Calculated properties

[DFT (r2SCAN)] LuAcBe2Si2 (P63/mmc): bulk modulus = 86 GPa
[DFT (r2SCAN)] NiAs-type molybdenum mononitride (P63/mmc): bulk modulus = 373 GPa; vs experiment: MoN (δ, hexagonal): bulk modulus = 345 GPa
[DFT (r2SCAN)] MoAl5B3C (P3m1): bulk modulus = 139 GPa
[DFT (r2SCAN)] Li3AlN2 (I-42d): bulk modulus = 112 GPa
[DFT (r2SCAN)] VBe2 (Fd-3m): bulk modulus = 161 GPa
[DFT (r2SCAN)] BaLa2O4 (Fd-3m), spin-unpolarized: bulk modulus = 93 GPa
[r2SCAN+rVV10] AuW2S4Br (Pmc21): bulk modulus = 42 GPa
[DFT (r2SCAN)] NbFeB (P-62m): bulk modulus = 239 GPa
[DFT-PBE] ErCoSn (Pnma): bulk modulus = 99 GPa
[DFT (r2SCAN)] MoSi2-type Zr2Pd (I4/mmm): bulk modulus = 130 GPa
[DFT (r2SCAN)] NiGaO(PO4) (C2/c): bulk modulus = 174 GPa
[DFT (r2SCAN)] rhombohedral bismuth ferrite: bulk modulus = 109 GPa; vs experiment: bulk modulus = 100 GPa (powder, synchrotron XRD in a diamond anvil cell at room temperature)
[r2SCAN+rVV10] Na6Mg(SO4)4 (P21/c): bulk modulus = 46 GPa
[DFT (r2SCAN)] ScSbTe (P4/nmm), spin-unpolarized: bulk modulus = 68 GPa
[DFT (r2SCAN)] ZrCd2Tl (P4/mmm): bulk modulus = 86 GPa
[r2SCAN+U] thortveitite-type manganese pyrophosphate: bulk modulus = 126 GPa